Calculated properties

Sn$_{2}$PbCdTe$_{4}$ in Cmmm | DFT (r2SCAN) | V/N 31.8 A^3/atom
powellite (CaMoO$_{4}$), -1% (001) biaxial strain | DFT-PBEsol | elastic strain energy 1.661 meV atom⁻¹ | average in-plane normal stress (+ tensile, − compressive) -1.826 GPa
MgZn$_{2}$Se$_{2}$Te in P3m1 | SCAN (remark: doubtful: it includes the strain energy of another functional's geometry) | ΔE$_{f}$ -0.83 eV per atom
ordered KIn$_{0.5}$Ga$_{0.5}$Sb in Cm | DFT (r2SCAN) | Voigt–Reuss–Hill shear modulus 9.41 GPa | aggregate Young's modulus Y (VRH) 24.86 GPa | Hill-averaged Poisson ratio 0.321 | isotropic aggregate V$_{P}$ 2.962 km/s | aggregate shear-wave velocity V$_{S}$ 1.522 km/s
Y3IrCuNiAl3 in P-62m | SOGGA | ΔE$_{f}$ -0.61 eV per atom
Sc$_{2}$Co$_{3}$Al in P6$_{3}$/mmc | PET-OMat-S (machine-learned potential) | bulk modulus B 127 GPa
Li$_{3}$TaSe$_{4}$ in I-42m | PET-OMAD-S (machine-learned potential) | ΔE$_{f}$ -0.96 eV per atom
LiGaGeO$_{4}$ in I-4 | MACE-MPA-0 (machine-learned potential) | C$_{44}$ 52.86 GPa | Hill-averaged Poisson ratio 0.244 | isotropic aggregate V$_{P}$ 5.103 km/s | aggregate shear-wave velocity V$_{S}$ 2.969 km/s | elastic Debye temperature θ$_{D}$ 415.2 K
MoNi$_{2}$Zn in P4/mmm | DFT (r2SCAN) | lattice parameter a 2.631 Å | unit-cell parameter c 7.085 Å | calculated density 9.433 g/cm³ | avg. NN distance r$_{NN}$ 2.537 Å
YFeNi$_{4}$ in F-43m | DFT-PBEsol | net spin moment 0.75 μB per atom [expt.: YFeNi4 (alloy, P6/mmm): saturation moment per atom = 0.6667 μB (4 K, magnetometry up to 21 kOe)]
Li3N in P6/mmm, +1.2% biaxial strain in the (0001) plane | DFT-PBEsol | V/N 11.1 A^3/atom [expt.: unstrained Li3N (P6/mmm): volume = 11.36 Å³/atom (diffraction)]
TaPd in P4/nmm | WC | density of electronic states g(E) within roughly 0.2 eV on either side of the Fermi level 0.560 states/eV per atom | mean Fermi velocity ⟨v$_{F}$⟩ 4.446 10⁵ m/s